DFT results

Al3Ga3InSb7 (Imm2), neutral Al_Ga defect (site 2 of 3), periodic cell with 28 atoms by HSE06 -> calculated widest gap near the Fermi level 1.187 eV, calculated gap between filled and empty levels 1.187 eV
Al4Ru5Mn (P4/mmm), (110) face, thickness t = 8.4 Å by LDA -> magnetic moment 0.3 μB/atom
Zn2Li2Rb2TeS3 (C2) by MACE-MPA-0 (machine-learned potential) -> shear modulus (Hill average) 12.44 GPa, Young's modulus (Hill average) 31.55 GPa, highest zone-centre vibration of the computed cell 391.8 cm⁻¹, energy of mixing from RbLiZnTe2 and RbLiZnS2 in the I-4m2 structure 19.48 meV/atom, Poisson's ratio (Hill average) 0.269, longitudinal speed of sound in a polycrystal 3.322 km/s
HfGa2 (Cmmm) by PBEsol -> volume 17 Å³/atom [expt.: HfGa2 (I41/amd): volume 17.36 Å³/atom (diffraction)]
Ni2Ge3O8 (C2/m), (110) surface, 9.8 Å film by HSE03 -> magnetic moment 0.3 μB/atom
Be2LiNaP2 (P-3m1), (11-20) face, thickness t = 7.3 Å by PBEsol+D3(BJ) -> ionization potential 4.6 eV
H2MnPCO6 (C2/m), Pt substituting for Mn, 1 in 4 by HSE03 -> calculated widest gap near the Fermi level 2.848 eV, calculated gap between filled and empty levels 2.848 eV, net spin moment of the cell 17 μB, largest spin moment on one atom 4.501 μB
SrHN (Pnma), (010) face, thickness t = 9.7 Å by HSE06 -> calculated band gap 1.9 eV
ThK4O4 (C2/m), neutral Th_K defect (4-fold site), periodic cell with 27 atoms by BEEF-vdW -> calculated widest gap near the Fermi level 1.788 eV, calculated gap between filled and empty levels 0.000 eV
Nb3B2 (P4/mbm), Sc_Nb defect (6-fold site), 1/18 substitution by PET-MAD-S 1.6 (machine-learned potential) -> substitution energy 0.8 eV
V2SiN2S2 (P-6m2), neutral S vacancy, 28-atom cell, from the pure elements by r2SCAN -> formation energy 2.3 eV
Ta2Mo (P-3m1), (10-10) surface, 11.9 Å film by r2SCAN -> density of states within about 0.2 eV of the Fermi level 0.897 states/eV per atom
Zn4Se2STe (I-42m) by PBEsol -> hole mass (harmonic mean over directions) 0.262 m_e, shear modulus (Hill average) 28.89 GPa, Young's modulus (Hill average) 75.43 GPa, elastic constant C11 88.77 GPa, elastic constant C12 52.22 GPa, elastic constant C13 52.83 GPa
W3Nb4 (P1), neutral V_Nb defect (site 2 of 4), periodic cell with 35 atoms by HSE06 -> density of states within about 0.4 eV of the Fermi level 0.687 states/eV per atom
Ir5W4Mg (P4/mmm) by PET-OMAD-S (machine-learned potential) -> volume 15 Å³/atom
Rh2Pt (Pnma) by r2SCAN -> lattice constant a 5.438 Å, lattice constant b 3.853 Å, lattice constant c 8.155 Å
ScNaCs2H6 (Fm-3m), neutral V_H defect, 40 atoms per supercell, pure elements as reference by SCAN+rVV10 (remark: doubtful: the cell isn't fully relaxed) -> formation energy 1.3 eV
Zr3SSe3Te2 (P3m1), Nb substituting for Zr (site 3 of 3), 1 in 12 by HSE06+D3(BJ) (remark: doubtful: it includes the strain energy of another functional's geometry) -> substitution energy 2.8 eV
PbAl2La2Ge3 (P3m1) by SevenNet-0 (machine-learned potential) -> volume 26 Å³/atom
A-site-ordered perovskite Cu3Fe4YO12 by PBEsol -> density of states within about 0.4 eV of the Fermi level 0.631 states/eV per atom, spin polarisation near the Fermi level -34.33 %, largest spin moment on one atom 1.231 μB
CdI2 (P-3m1), In substituting for Cd (site 3 of 3), 1 in 12 by SevenNet-l3i5+D3(BJ) (machine-learned potential) -> substitution energy 0.2 eV
NiCoGe, thin film exposing the (10-10) face, thickness: approx. 11 Å, indexing: ordered cell, substitution: Ru for outermost Co by PBEsol -> work function 5.1 eV
SrBi2O4 (R-3m), sheet, 2 layers by HSE06+D3 -> mean distance to the nearest neighbour 2.160 Å, height between the outermost atoms 16.41 Å, mean spacing of the layers 10.13 Å
In3AuCo (P3m1) by HSE06 -> calculated band gap 0.0 eV
ordered Hf0.5Ti0.5O2 (Pnc2), Pd_Ti defect, 1/4 substitution by LAK (remark: doubtful: it includes the strain energy of another functional's geometry) -> substitution energy 9.0 eV
La3YZn3Ga (R3m) by r2SCAN-L (remark: doubtful: it includes the strain energy of another functional's geometry) -> formation energy -0.4 eV/atom
Zn5Mn2, thin film exposing the (001) face, approximately 10 Å in thickness, {11-23}-oriented with respect to the parent hexagonal axes by r2SCAN (remark: not the ground state) -> magnetic moment 1.1 μB/atom
Ag3Ni5 (Cmmm) by PET-OMat-S (machine-learned potential) -> formation energy 0.3 eV/atom
β-Y2Si2O7, Ru_Si defect, 1/6 substitution by r2SCAN -> substitution energy 8.2 eV
AlIn4N2As3 (R3m), (11-20) face, thickness t = 3.9 Å by r2SCAN+rVV10 -> surface energy 0.5 J/m2
Al3IrNb2, thin film exposing the (10-10) face, thickness: approx. 9 Å, indexing: ordered cell, substitution: Cu for outermost Al by HISS -> work function 4.2 eV
Rh2BaSi2 (P21/c), (010) face, thickness t = 10.0 Å by PBEsol -> surface energy 1.4 J/m2